[BEEF-vdW] HLuSe [P-6m2, No. 187]: E_f = -1.30 eV per atom
[r2SCAN] AsS4Sc [I-4, No. 82]: E_f = -0.77 eV per atom
[HSE06] Nb5Pd2 [I4/mmm, No. 139]: E_f = -0.25 eV per atom
[HSE06] GeLi2Te3 [Imm2, No. 44]: E_f = -0.60 eV per atom
[TM] C2H8Cl2N4Te2Zn [P-1, No. 2] (remark: doubtful: it includes the strain energy of another functional's geometry): E_f = -0.28 eV per atom
[PET-OMAD-S (machine-learned potential)] CaPdSn2 [Pnma, No. 62]: E_f = -0.68 eV per atom
[r2SCAN] AlGaNi3Ta [P4mm, No. 99]: E_f = -0.42 eV per atom
[rVV10] Ag2CdSnTe4 [I-42m, No. 121] (remark: doubtful: it includes the strain energy of another functional's geometry): E_f = -0.13 eV per atom
[HSE06] AgHfMn [I4mm, No. 107] (remark: doubtful: it includes the strain energy of another functional's geometry): E_f = 0.15 eV per atom
[PBEsol] Cu3Ni3Pt [R3m, No. 160]: E_f = 0.03 eV per atom
[r2SCAN] WNb [Cmmm]: E_f = -0.05 eV per atom
[LDA] CuAlSiO4 [I-4] (remark: doubtful: it includes the strain energy of another functional's geometry): E_f = -2.56 eV per atom
[PET-OMAD-S (machine-learned potential)] PtCuAl [Imma]: E_f = -0.43 eV per atom
[PBEsol] ordered In0.5Al0.5P0.5Sb0.5 [Pmc21, No. 26]: E_f = -0.18 eV per atom
[r2SCAN] W2N [P-31m]: E_f = -0.05 eV per atom; vs observed: W2N (Fm-3m): formation enthalpy -17 kcal/mol (298 K)
[PBEsol] MgSe4Sn2Sr [Cmmm, No. 65]: E_f = -1.03 eV per atom
[MS-B86bl] dibismuth tetroxide [Fm-3m, No. 225]: E_f = -0.66 eV per atom
[rev-vdW-DF2] arsenic(II) sulfide [C2/c, No. 15]: E_f = -0.19 eV per atom; vs observed: formation enthalpy -33.6 kJ/mol (at 298 K, by fluorine bomb calorimetry)
[LDA] NiPt8 [I4/mmm, No. 139] (remark: doubtful: it includes the strain energy of another functional's geometry): E_f = -0.02 eV per atom
[WC] C2NiSc [Amm2, No. 38] (remark: doubtful: it includes the strain energy of another functional's geometry): E_f = -0.38 eV per atom
[PBEsol] In3GaAs3P [P4/mmm]: E_f = -0.03 eV per atom
[HSE06] 4H-carborundum [P63mc, No. 186], P63mc starting geometry (remark: doubtful: it includes the strain energy of another functional's geometry): E_f = -0.31 eV per atom; vs observed: formation enthalpy -66.6 kJ/mol, or -0.345 eV/atom (4H)
[PBEsol+D3(BJ)] AsGa6Sb5 [Pmm2, No. 25] (remark: doubtful: it includes the strain energy of another functional's geometry): E_f = -0.09 eV per atom
[PBEsol] AlPt3 [I4/mmm, No. 139]: E_f = -0.58 eV per atom; vs observed: AlPt3 (P4/mbm): formation enthalpy -280 kJ/mol (quoted from the de Boer 1988 and Pretorius 1991 compilations)
[RPA@r²SCAN] GaNbCN [P-6m2]: E_f = -0.11 eV per atom
[r2SCAN] Mn7Pt [P-6m2, No. 187] (remark: doubtful: it includes the strain energy of another functional's geometry): E_f = 0.41 eV per atom
[HSE06] ordered Ba0.25Sr0.75O [Cmmm, No. 65] (remark: doubtful: it includes the strain energy of another functional's geometry): E_f = -2.73 eV per atom
[HSE06] Ge2In4La2Rh [I4/mmm, No. 139]: E_f = -0.70 eV per atom
[SevenNet-0 (machine-learned potential)] AlGa3Ge4O14 [P1]: E_f = -1.90 eV per atom
[PET-OMat-S (machine-learned potential)] Rh2Co3 [I4/mmm]: E_f = 0.05 eV per atom
[vdW-DF-C09] GeLiNO [R-3, No. 148] (remark: doubtful: it includes the strain energy of another functional's geometry): E_f = -0.61 eV per atom
[RPA@r²SCAN] BaPt4Y [F-43m, No. 216]: E_f = -0.86 eV per atom